- NbBSe (R-3m): HSEsol density of states within about 0.2 eV of the Fermi level 0.152 states/eV per atom
- PtCuPTe2 (Cmc21): LAK density of states within about 0.2 eV of the Fermi level 0.189 states/eV per atom
- NiBiO₃ (Imma): OFR2 density of states within about 0.2 eV of the Fermi level 0.207 states/eV per atom, spin polarisation near the Fermi level 44.24 %, largest spin moment on one atom 0.790 μB, energy relative to the R-3c structure -12.86 meV/atom; vs measured: NiBiO3 (P-1): ordered moment 1.76 μB (for Ni, 5 K, neutron powder diffraction)
- L21 GaMnCo₂, +1.2% (001) biaxial strain: GGA-PBEsol density of states within about 0.2 eV of the Fermi level 0.583 states/eV per atom, mean Fermi velocity 1.885 10⁵ m/s, spin polarisation near the Fermi level 70.16 %, largest spin moment on one atom 2.638 μB, energy relative to the unstrained cell 2.051 meV/atom, mean in-plane stress, positive in tension 2.585 GPa; vs measured: unstrained GaMnCo2 (L21, Fm-3m): ordered moment 3 μB (for Mn)
- Cu₂LaCaSi₄ (Amm2): r2SCAN+rVV10 density of states within about 0.2 eV of the Fermi level 0.304 states/eV per atom
- Sn₃Ni₂ (P-3m1), with the lattice vectors of Ni₂In₃: MS1 density of states within about 0.2 eV of the Fermi level 0.488 states/eV per atom
- IrZr₃ (Pm-3n): LAK density of states within about 0.2 eV of the Fermi level 1.255 states/eV per atom
- AlIn₂Sb₃ (I4/mmm), uniaxial strain ∥ [110]: -1.5%: HSE06 density of states within about 0.2 eV of the Fermi level 0.525 states/eV per atom
- Zn₂PtGe (P6₃/mmc), biaxially strained by +3% in the (0001) plane, cell otherwise fixed: MGGAC density of states within about 0.2 eV of the Fermi level 0.167 states/eV per atom
- Ru₂LaSi (Cmcm): optPBE-vdW density of states within about 0.2 eV of the Fermi level 0.648 states/eV per atom
- V₄C₂AsSe (P-6m2): GGA-PBEsol density of states within about 0.2 eV of the Fermi level 0.675 states/eV per atom
- MoPb₃O₆ (C2/m), with the lattice vectors of Ca₃MoO₆: GGA-PBEsol density of states within about 0.2 eV of the Fermi level 0.062 states/eV per atom
- PuSe2 (P4/nmm), +1.5% biaxial strain in the (001) plane, other dimensions held: PBEsol+SOC density of states within about 0.2 eV of the Fermi level 2.026 states/eV per atom, largest spin moment on one atom 4.660 μB, largest orbital moment on one atom, in size 2.540 μB
- CoAsS (P2/m): GGA-PBEsol density of states within about 0.2 eV of the Fermi level 0.448 states/eV per atom, energy relative to the Pca21 structure 127.8 meV/atom
- SnCr₂CuO₆ (R3): TPSS (remark: doubtful: the cells may be in different spin or electronic states, so their differences needn't come from the stated change) density of states within about 0.2 eV of the Fermi level 0.865 states/eV per atom, spin polarisation near the Fermi level 3.56 %, largest spin moment on one atom 2.778 μB
- Ni₂TaZrGe₄ (P4mm): mBEEF density of states within about 0.2 eV of the Fermi level 0.746 states/eV per atom